Simulation summary

Compound & Space group & System & Theory & Remark & Formation energy [eV/atom] & lab value \\
\hline
Ag2TiSeTe2 & Cmc21 & - & DFT (PBEsol) & - & -0.31 & - \\
tetragonal cesium beryllium arsenide (CsBeAs) & P4/nmm & - & HSE06 hybrid DFT & doubtful: it includes the strain energy of another functional's geometry & -0.36 & - \\
rhombohedral barium bismuth iodide (Ba$_2$BiI) & R$\bar{3}$m & - & PET-OMAD-S (machine-learned potential) & - & -1.37 & - \\
orthorhombic intermetallic La$_2$PdIrIn$_4$ & Amm2 & - & DFT-LDA & doubtful: it includes the strain energy of another functional's geometry & -0.64 & - \\
hexagonal hafnium nickel carbide (HfNiC) & P$\bar{6}$2m & - & r2SCAN+rVV10 & - & -0.42 & - \\
trigonal ZrHfS$_3$Te & P3m1 & - & rVV10 & - & -1.46 & - \\
orthorhombic Ag$_2$Bi$_2$SeSF$_4$ & Amm2 & - & DFT (PBEsol) & - & -1.29 & - \\
trigonal VNb$_3$C$_2$P$_2$ & P3m1 & - & r2SCAN+SOC & doubtful: it includes the strain energy of another functional's geometry & -0.87 & - \\
rhombohedral tin lead sulfide (SnPb$_3$S$_8$) & R$\bar{3}$ & - & r2SCAN+rVV10 & - & -0.41 & - \\
SrPt3Cu2 & P6/mmm & - & TM & - & -0.43 & - \\
tetragonal intermetallic AgInSn & I4mm & - & BEEF-vdW & - & 0.04 & - \\
Sc2SnSe3S & Cm & - & r2SCAN+SOC & - & -1.54 & - \\
tetragonal Cu$_3$SbSe$_4$ & I$\bar{4}$2m & - & PET-OMAD-S (machine-learned potential) & - & -0.16 & formation enthalpy = -0.2314 eV/atom (powder, 298 K, EMF) \\
tetragonal intermetallic MoPd$_6$Zn & P4/mmm & - & MACE-MPA-0 (machine-learned potential) & - & -0.23 & - \\
tetragonal SnGe$_2$SiS$_8$ & P$\bar{4}$ & - & MACE-MPA-0 (machine-learned potential) & - & -0.40 & - \\
trigonal hafnium zirconium tin nitride (HfZr$_3$Sn$_2$N$_2$) & P3m1 & - & r2SCAN meta-GGA & - & -1.20 & - \\
trigonal Sn$_2$Ge$_9$Pb & P3m1 & - & N12 & - & 0.11 & - \\
hexagonal Mo$_4$AuC$_2$As & P$\bar{6}$m2 & - & SCAN & - & -0.01 & - \\
Ag7Pt & Fm-3m & - & HSE06 hybrid DFT & doubtful: it includes the strain energy of another functional's geometry & -0.02 & - \\
cubic intermetallic MgNbOsGa & F$\bar{4}$3m & - & DFT (PBEsol) & - & -0.20 & - \\
tetragonal LuZnAsO & P4/nmm & - & r2SCAN meta-GGA & - & -1.97 & - \\
rhombohedral magnesium palladium arsenide (Mg$_2$Pd$_3$As) & R$\bar{3}$m & - & DFT (PBEsol) & - & -0.59 & - \\
hexagonal NbW$_3$CN$_3$ & P$\bar{6}$m2 & - & DFT (PBEsol) & - & -0.61 & - \\
cubic intermetallic W$_3$Al & Pm$\bar{3}$n & - & DFT (PBEsol) & - & -0.07 & - \\
Hf6C & P-31m & - & BEEF-vdW & - & -0.25 & - \\
rhombohedral GaAlAsN & R3m & - & DFT (PBEsol) & - & -0.31 & - \\
tetragonal Na$_2$Mg$_2$SbAs & P4mm & 1 + 1 superlattice & r2SCAN meta-GGA & - & -0.71 & - \\
Rb2MgSiTe4 & I-42m & - & r2SCAN meta-GGA & - & -0.89 & - \\
orthorhombic tungsten titanium silicide (WTiSi$_2$) & Imm2 & - & SevenNet-l3i5 (machine-learned potential) & - & -0.42 & - \\
monoclinic cesium rubidium indium oxide (CsRbIn$_2$O$_2$) & Cm & - & r2SCAN+D3(BJ) & doubtful: it includes the strain energy of another functional's geometry & -1.26 & - \\
MgPb2S3 & P3m1 & - & DFT (PBEsol) & - & -0.68 & - \\
tetragonal zirconium gold germanide (ZrAuGe$_2$) & P4/nmm & - & DFT (PBEsol) & - & -0.51 & - \\